Computed values

NbMo2N3 (P-6m2); PET-MAD-S 1.6 (machine-learned potential); bulk modulus: 296 GPa
NbW2Mo2 intermetallic (Fmm2), -1.5% biaxial strain parallel to (001); MACE-MPA-0 (machine-learned potential); energy relative to the unstrained cell: 11.33 meV/atom; mean in-plane stress, positive in tension: -7.643 GPa
yttrium bismuth oxide Y2BiO2 (I4/mmm), -0.75% biaxial strain parallel to (001); DFT-LDA (remark: doubtful); density of states within about 0.2 eV of the Fermi level: 0.117 states/eV per atom
C2Ge2Si3Sn (Cm); DFT-LDA (remark: doubtful: it includes the strain energy of another functional's geometry); energy of formation: 0.3 eV/atom
Al4AsB4N7 (Pmm2); rev-vdW-DF2; mean electron mass: 1.43 m_e
B2AsSb (P-4m2), -2% biaxial strain in the (001) plane; DFT-LDA; lowest optical phonon at the zone centre (negative if imaginary): 153.7 cm⁻¹
tungsten molybdenum oxide WMoO6, 2D sheet; DFT (PBE); lattice constant a: 3.724 Å; lattice constant b: 3.852 Å; mean distance to the nearest neighbour: 1.786 Å; height between the outermost atoms: 6.439 Å
spinel cadmium indium selenide (Fd-3m); DFT (PBEsol); theoretical smallest direct gap: 0.271 eV; vs observed: CdIn2Se4 (β): smallest direct gap 1.49 eV (300 K, unpolarized, absorption)
monoclinic tricadmium tellurate, +2% biaxial strain in (001), no Poisson relaxation; DFT (PBEsol); mean electron mass: 0.15 m_e
HfNbP2 (P-6m2), +1.5% uniaxial strain along [1-100], other dimensions held; DFT (PBEsol); density of states within about 0.2 eV of the Fermi level: 0.431 states/eV per atom; energy relative to the unstrained cell: 2.741 meV/atom; uniaxial stress, positive in tension: 3.651 GPa
strontium lanthanum iridium oxide Sr2LaIrO6 (R-3); DFT (PBE); volume: 15 Å³/atom
gallium aluminum phosphide GaAlP2 (P-4m2), under uniaxial strain of +3% in the [100] direction, other dimensions fixed; WC; energy relative to the unstrained cell: 8.807 meV/atom; uniaxial stress, positive in tension: 4.519 GPa
SSeSn (P6_3mc), +1.5% biaxial strain parallel to (0001); PET-OMat-S+D3(BJ) (machine-learned potential); lowest optical phonon at the zone centre (negative if imaginary): 26.27 cm⁻¹
AlCdFS2 (P4/mmm); DFT-LDA; elastic constant C33: 256.4 GPa; elastic constant C44: 30.18 GPa
CoFe intermetallic (Cmmm), +1% uniaxial deformation along [001]; PET-OMat-S (machine-learned potential); volume: 11 Å³/atom; vs observed: unstrained CoFe (Pm-3m): volume 11.66 Å³/atom (diffraction)
Pt5Al3 intermetallic (Pbam), +2.4% biaxial strain in (001), no Poisson relaxation; MEAM (force field); energy relative to the unstrained cell: 24.73 meV/atom; mean in-plane stress, positive in tension: 10.74 GPa